Computed values

Compound  Space group  System  Theory  net magnetic moment μ [μB/atom]  lab value
M'-type GdTaO₄  -  biaxial ε_∥ = -2%, (001) plane  TASK  1.17  unstrained GdTaO4 (C2/c): saturation moment per atom = 1.147 μB (powder, saturating magnetisation at 2 K and 9 T)
ilmenite-type MnNiO₃  -  -  LDA  0.20  saturation moment per atom = 0.14 μB (ilmenite, approximate, per formula unit)
CoNiZnSn  I4̄m2  at the lattice parameters of CoNiZnGe  r2SCAN  0.00  -
Sc₃TiAu₄  P4/mmm  -  AM05  0.14  -